DFT results

PBEsol gives Ca5B3O9F (Cm) (-0.75% [010] uniaxial strain) a volume of 12.4 Å³ per atom. In the lab, unstrained Ca5B3O9F (Cm) shows a volume of 12.59 Å³/atom (diffraction).